DFT results

- L12 scandium trialuminide, (111)-plane biaxial strain: +2.4%: DFT (PBEsol) atomic volume 17.5 Å³/atom
- B2 IrAl [Pm-3m], at 4 GPa: r2SCAN meta-GGA atomic volume 13.2 Å³/atom
- ZrVSi2 [P4/mmm]: DFT-LDA atomic volume 16.4 Å³/atom
- rock-salt CaSe [Fm-3m]: LAK atomic volume 26.8 Å³/atom
- rocksalt tin arsenide [Fm-3m]: DFT-LDA atomic volume 22.7 Å³/atom
- perovskite CaNiH3: DFT (PBE) atomic volume 8.8 Å³/atom; vs experimental value: volume = 8.96 Å³/atom (diffraction)
- LuAg2 [I4/mmm]: DFT (PBE) atomic volume 20.7 Å³/atom
- collapsed tetragonal Ca122 [I4/mmm]: DFT (PBEsol) atomic volume 15.8 Å³/atom
- aluminum [Fm-3m], at 2.5 gigapascals: PET-OMAD-S (machine-learned potential) atomic volume 15.7 Å³/atom; vs experimental value: Al (Fm-3m) at ambient pressure: volume = 16.60 Å³/atom (diffraction)
- LiAu3 [Pm-3m]: LAK atomic volume 18.0 Å³/atom; vs experimental value: volume = 15.68 Å³/atom (diffraction)
- NaCl-type magnesium selenide: r2SCAN+D3(BJ) atomic volume 20.0 Å³/atom
- trigonal magnesium antimonide, uniaxial [11-20] strain of -0.5%: r2SCAN meta-GGA atomic volume 26.1 Å³/atom; vs experimental value: unstrained Mg3Sb2 (P-3m1): volume = 26.18 Å³/atom (diffraction)
- rocksalt lithium hydride: DFT (PBEsol) atomic volume 7.8 Å³/atom; vs experimental value: volume = 8.45 Å³/atom (diffraction)
- rock-salt SrTe [Fm-3m], at 2 GPa: DFT (PBE) atomic volume 35.9 Å³/atom
- rocksalt lanthanum phosphide, at 6 gigapascals: rSCAN atomic volume 26.0 Å³/atom; vs experimental value: LaP (Fm-3m) at ambient pressure: volume = 27.18 Å³/atom (diffraction)
- diamond cubic tin, (001)-plane biaxial strain: -1.5%: MACE-MPA-0 (machine-learned potential) atomic volume 35.4 Å³/atom; vs experimental value: unstrained Sn (Fd-3m): volume = 34.19 Å³/atom (diffraction)
- wurtzite aluminum nitride, (0001)-plane biaxial strain: -1%: MEAM (force field) atomic volume 10.3 Å³/atom; vs experimental value: unstrained AlN (P63mc): volume = 10.43 Å³/atom (diffraction)
- antifluorite sodium selenide [Fm-3m]: PET-MAD-S 1.6 (machine-learned potential) atomic volume 25.9 Å³/atom; vs experimental value: volume = 26.31 Å³/atom (diffraction)
- Al2 Ga1 N3 [P3m1]: DFT-LDA atomic volume 10.5 Å³/atom
- PbFCl-type lanthanum fluoride sulfide, (001)-plane biaxial strain: +1.5%: DFT (PBEsol) atomic volume 18.7 Å³/atom; vs experimental value: unstrained LaSF (P4/nmm): volume = 18.96 Å³/atom (diffraction)
- Na1 Nb1 O2 [P63/mmc]: DFT-LDA atomic volume 10.7 Å³/atom; vs experimental value: volume = 11.01 Å³/atom (diffraction)
- rhombohedral Al4C3 [R-3m]: DFT (PBEsol) atomic volume 11.5 Å³/atom; vs experimental value: volume = 11.42 Å³/atom (diffraction)
- 2H delafossite silver cobalt oxide: PET-OMAD-S (machine-learned potential) atomic volume 10.7 Å³/atom
- Pb2SnS2Se [I4/mmm]: DFT (PBEsol) atomic volume 25.8 Å³/atom
- zincblende mercuric selenide: PET-OMAD-S (machine-learned potential) atomic volume 28.8 Å³/atom; vs experimental value: volume = 28.07 Å³/atom (diffraction)
- Pt2Ga3 [P-3m1], +1.5% biaxial strain in the (0001) plane: DFT (PBEsol) atomic volume 16.5 Å³/atom; vs experimental value: unstrained Pt2Ga3 (P-3m1): volume = 15.95 Å³/atom (diffraction)
- tetragonal lead titanium oxide [P4mm], at 10 gigapascals: PET-OMat-S (machine-learned potential) atomic volume 12.0 Å³/atom; vs experimental value: PbTiO3 (P4mm) at ambient pressure: volume = 12.68 Å³/atom (298 K, diffraction)
- C2 Si1 Ti1 [P3m1], uniaxial [0001] strain of +1%: DFT (PBEsol) atomic volume 11.5 Å³/atom
- ordered Zn0.25Cd0.75Se [Cm]: Stillinger-Weber (force field) atomic volume 26.4 Å³/atom
- mercury(II) bromide [R-3m]: PBE+D3(BJ) atomic volume 30.0 Å³/atom; vs experimental value: HgBr2 (Cmc21): volume = 32.73 Å³/atom (diffraction)
- rocksalt cadmium telluride: BLYP atomic volume 30.3 Å³/atom; vs experimental value: CdTe (F-43m): volume = 34.01 Å³/atom (diffraction)
- TiSiO4 [F-43m]: DFT-LDA atomic volume 20.3 Å³/atom